DFT results

crystal & symmetry & case & functional & remark & result & observed \\
\hline
La1 Se1 Te1 Tl1 & R3m & (11$\bar{2}$0) surface, 11.2 Å thin film & DFT (r2SCAN) & - & E$_{vac}$ − E$_{VBM}$ 4.36 eV & - \\
BaCu8P4 & P-1 & (100) surface, 15.1 Å film & DFT-PBEsol & - & work function Φ 4.65 eV & - \\
Mo3 Ti1 & Fm$\bar{3}$m & (110) surface, 8.8 Å thin film & DFT-PBEsol & - & density of states within about 0.2 eV of the Fermi energy 0.993 states/eV per atom & - \\
Cd2 Mg1 Se5 Zn2 & R3m & (11$\bar{2}$0) surface, 8.3 Å thin film & optPBE-vdW & - & E$_{vac}$ − E$_{VBM}$ 5.95 eV & - \\
Al3 Mn1 Ni2 & P4/mmm & - & DFT (r2SCAN) & doubtful: it includes the strain energy of another functional's geometry & heat of formation -0.56 eV atom⁻¹ & - \\
LaScO3 & P-6m2 & (11-20) surface, 14.8 Å film & hybrid DFT (HSE06) & - & electron affinity 3.80 eV & - \\
Pd6Ge2Sb & P31m & Al substituting for Sb, 1 in 6 & r²SCAN+rVV10 & - & density of states within about 0.4 eV of the Fermi energy 0.196 states/eV per atom & - \\
F6 Re1 Zn1 & R$\bar{3}$ & - & BLYP & - & maximum site-projected spin moment 2.346 μ_B & - \\
As2 La1 U1 & P4/mmm & (110) surface, 5.9 Å thin film & PBEsol+D3(BJ) & doubtful: it includes the strain energy of another functional's geometry & γ$_{surf}$ 1.27 J m-2 & - \\
Bi2 S1 Sb2 Te5 & P2/m & 2D sheet, 1-layer & sX-LDA & - & theoretical band gap 0.85 eV & - \\
Cu2HgSnTe4 & I-42m & Mg substituting for Hg, 1 in 4 & hybrid DFT (HSE06) & - & substitution energy -1.41 eV & - \\
Au3 Pt1 & Pmm2 & neutral gold-site vacancy (site 3 of 3), 32-site supercell & DFT-PBEsol & - & density of states within about 0.4 eV of the Fermi energy 0.469 states/eV per atom & - \\
Co6AlGe & P4/mmm & neutral Ge-on-Al antisite, 32-atom cell, from the pure elements & SevenNet-0 (machine-learned potential) & - & energy of formation 0.60 eV & - \\
Bi1 Ca1 Mg2 P1 & P3m1 & (11$\bar{2}$0) surface, 8.9 Å thin film & AM05 & - & electron affinity 2.95 eV & - \\
C8 Nb2 Sc2 Ti1 Zr3 & C2/m & - & DFT-PBEsol & - & mean atomic volume 11.7 A^3/atom & - \\
Sc4Co2Au & R-3m & (0001) surface, 21.3 Å film & WC & - & work function Φ 1.97 eV & - \\
Nb3MoAl2C2 & P3m1 & - & DFT (r2SCAN) & - & density of states within about 0.4 eV of the Fermi energy 0.369 states/eV per atom & - \\
Sr2MgAu & - & (110) film, about 8 Å thick (on the ordered crystal's own axes), with Pt for the outermost Au & DFT (LDA) & doubtful & density of states within about 0.2 eV of the Fermi energy 0.713 states/eV per atom & - \\
B2 Hf1 & - & (10$\bar{1}$1)-oriented film, thickness ≈ 15 Å & DFT-PBEsol & - & density of states within about 0.2 eV of the Fermi energy 0.184 states/eV per atom & - \\
C1 N1 Zr4 & I4$_{1}$md & (110) surface, 5.4 Å thin film & hybrid DFT (HSE06) & - & theoretical band gap 0.00 eV & - \\
Al1 Ga1 P3 Sc1 & C222 & - & DD-r²SCANH & - & theoretical band gap 2.29 eV & - \\
Al1 In4 P5 & I$\bar{4}$m2 & - & MGGAC & - & theoretical band gap 2.20 eV & Al0.2In0.8P (P63mc): band gap 1.8 eV (nanostructure, 300 K, broad cathodoluminescence peak assigned to the shell) \\
Cu1 In1 Mg1 Te3 & Cm & - & DFT-PBEsol & - & heat of formation -0.40 eV atom⁻¹ & - \\
Ga1 Ni1 Pt1 Sc1 & P6$_{3}$mc & (10$\bar{1}$0) surface, 14.4 Å thin film & DFT (r2SCAN) & - & work function Φ 3.91 eV & - \\
Y2Cu2O5 & C2/m & (010) surface, 3.9 Å film & HISS & doubtful: this k-mesh is coarse for a metal & electron affinity 4.64 eV & - \\
double perovskite MgLa$_{2}$ZrO$_{6}$ & - & (010) surface, 5.8 Å thin film & hybrid DFT (HSE06) & - & theoretical band gap 4.39 eV & - \\
Ca1 Ir2 Zn4 & I4/mmm & neutral calcium-site vacancy, 28-site supercell & hybrid DFT (HSE06) & - & density of states within about 0.4 eV of the Fermi energy 0.383 states/eV per atom & - \\
Ba2 H2 Te1 & I4/mmm & (100) surface, 13.0 Å thin film & PET-OMAD-S (machine-learned potential) & - & γ$_{surf}$ 0.69 J m-2 & - \\
K8NaLi3P4 & Imm2 & - & hybrid DFT (HSE06) & - & theoretical band gap 1.22 eV & - \\
At2 Pb1 & R$\bar{3}$m & 2D sheet, 1-layer & TASK & - & electron affinity 2.87 eV & - \\
Hf9 N24 Ta2 Zr13 & P3 & distant dopant pair & r²SCAN+SOC & doubtful: it includes the strain energy of another functional's geometry & defect pairing energy (negative when pairing is favourable) -0.042 eV & - \\
C4 O1 Ti5 & Immm & - & DFT-PBEsol & - & density of states within about 0.2 eV of the Fermi energy 0.265 states/eV per atom & - \\